{"formula": "orthorhombic tin(IV) oxide", "sg": "Pbcn", "xc": "G0W0@r2SCAN", "N_v*K* (holes, G_0W_0)": 2.8, "minimum directional hole effective mass (G₀W₀) [m_e]": 1.13, "G₀W₀ quasiparticle hole mass in the direction of largest mass [m_e]": 8.47, "assured hole complexity factor (G0W0)": 2.7, "assured m*_DOS,h (G₀W₀) [m_e]": 4.54}
{"formula": "Ag7Mg3Co7Pt3Au6O26", "sg": "R3", "xc": "r2SCAN+U", "K_0 [GPa]": 171}
{"formula": "triclinic copper(II) titanate", "sg": "P-1", "xc": "r2SCAN+U", "rigidity modulus [GPa]": 69, "modulus of elasticity in tension [GPa]": 179}
{"formula": "Sc2HfO5", "sg": "Cmcm", "case": "temperature: 300", "xc": "r2SCAN", "κ_L along the highest-κ direction at room temperature (r2SCAN, BTE) [W/mK]": 13.65, "directionally averaged lattice thermal conductivity κ_l at room temperature for a monoisotopic composition (Peierls–Boltzmann equation, r2SCAN) [W/mK]": 12.14, "four-phonon contribution to the total scattering rate of heat-carrying phonons at room temperature (BTE, r2SCAN) [%]": 5.1, "phonon mean free path at which the normalized cumulative κ_L reaches 0.5 (BTE with r2SCAN, T = 300 K) [nm]": 85.4, "BTE-calculated LTC along the a axis at room temperature using r2SCAN [W/mK]": 13.64, "phonon thermal conductivity along b at room temperature from r²SCAN Boltzmann transport calculations [W/mK]": 9.05}
{"formula": "monoclinic strontium thulium tantalum oxide Sr2TmTaO6", "sg": "P21/c", "xc": "r2SCAN", "rigidity modulus [GPa]": 86, "modulus of elasticity in tension [GPa]": 218}
{"formula": "orthorhombic CsZn2GeP3", "sg": "Ama2", "xc": "HSE06", "computed band gap [eV]": 0.5}
{"formula": "monoclinic tin(II) sulfate", "sg": "P21/m", "xc": "r2SCAN+rVV10", "density [g/cm^3]": 4.09, "atomization energy per atom [eV per atom]": 4.49, "expt.": "SnSO4 (Pnma): density = 4.15 g/cm³ (experimental, not X-ray)"}
{"formula": "rhombohedral silver bismuth sulphide", "sg": "R-3m", "xc": "r2SCAN", "atomic volume [Å3/atom]": 22, "expt.": "AgBiS2 (P-3m1): volume = 22.79 Å³/atom (diffraction)"}
{"formula": "trigonal intermetallic BaCaMg4Bi4", "sg": "P-3m1", "xc": "r2SCAN", "atomic volume [Å3/atom]": 32}
{"formula": "orthorhombic diyttrium dioxide sulfide", "sg": "Immm", "xc": "HSE06", "ΔH_f [eV per atom]": -3.3}
{"formula": "cubic lead lanthanum aluminum oxide Pb2LaAl3O8", "sg": "Pn-3m", "xc": "r2SCAN", "rigidity modulus [GPa]": 47, "modulus of elasticity in tension [GPa]": 122}
{"formula": "rhombohedral indium(II) sulfide", "sg": "R3m", "xc": "r2SCAN+rVV10", "ΔH_f [eV per atom]": -0.7, "expt.": "InS (Pnnm): formation enthalpy = -33 kcal/mol (298 K)"}
{"formula": "triclinic cesium iridium telluride CsIr3Te8", "sg": "P-1", "case": "spin-paired calculation", "xc": "r2SCAN", "density [g/cm^3]": 7.43, "atomization energy per atom [eV per atom]": 3.77, "density of states at the Fermi level [per eV per atom]": 0.074}
{"formula": "trigonal WMoSeS3", "sg": "P3m1", "xc": "r2SCAN+rVV10", "ΔH_f [eV per atom]": -0.9}
{"formula": "CaLaAgSeS2", "sg": "R3m", "xc": "r2SCAN with the gap of HSE06, with independent particles", "optical constant k of the film at 248 nm": 1.23, "thin-film refractive index (n) at λ = 248 nm": 2.78}
{"formula": "rhombohedral scandium rhodium oxide Sc3RhO6", "sg": "R-3", "case": "temperature: 300", "xc": "Boltzmann equation in PET-MAD, on a structure that the potential relaxed and DFT didn't", "off-diagonal share of the lattice thermal conductivity at room temperature in an MLIP-based BTE calculation [%]": 3.66, "MLIP-BTE ratio of four-phonon to total scattering for heat-conducting modes at room temperature [%]": 2.6, "MLIP-BTE mean free path Λ_50 at 50% thermal conductivity accumulation at room temperature [nm]": 68.8, "a-axis lattice thermal conductivity at room temperature (BTE, machine-learned potential) [W/mK]": 16.58, "MLIP-BTE κ_l ∥ b at room temperature [W/mK]": 16.58, "κ_L along c at room temperature (MLIP-BTE) [W/mK]": 15.55}
{"formula": "triclinic Li6Mg3CrSi2O12", "sg": "P1", "xc": "r2SCAN+U", "ΔH_f [eV per atom]": -2.7}
{"formula": "trigonal Si19As4", "sg": "P3m1", "case": "(02-21) face", "xc": "r2SCAN", "surface energy γ [J m-2]": 1.3}
{"formula": "rhombohedral actinium neptunium oxide AcNpO4", "sg": "R-3m", "xc": "r2SCAN+U", "computed smallest direct band-gap energy E_g,dir [eV]": 1.16}
{"formula": "hexagonal germanium(II) selenide", "sg": "P63mc", "xc": "HSEsol", "computed band gap [eV]": 2.1, "expt.": "GeSe (orthorhombic, Pnma): band gap = 1.16 eV"}
{"formula": "orthorhombic Lu3As2Se", "sg": "Immm", "case": "start: r²SCAN", "xc": "G0W0@r2SCAN", "G0W0 quasiparticle lifetime of electrons 2 eV above the Fermi level [fs]": 7.6, "electron λ_inel (2 eV, G₀W₀) [nm]": 5.1, "G0W0 quasiparticle lifetime of holes 2 eV below the Fermi level [fs]": 20.6, "inelastic mean free path (IMFP) of 2 eV holes from G₀W₀ [nm]": 9.2, "electron λ_inel (5 eV, G₀W₀) [nm]": 1.0}
{"formula": "rhombohedral KGeB3", "sg": "R-3m", "xc": "DD-r2SCANH with spin-orbit coupling", "smallest vertical gap relative to the band gap E_g, both from DD-r2SCANH [eV]": 0.22}
{"formula": "rhombohedral Ba3La2Ge2Se4", "sg": "R-3m", "xc": "r2SCAN+rVV10", "modulus of elasticity in tension [GPa]": 64}
{"formula": "tetragonal calcium yttrium aluminate", "sg": "I4mm", "xc": "r2SCAN", "net magnetization [μB/atom]": 0.0}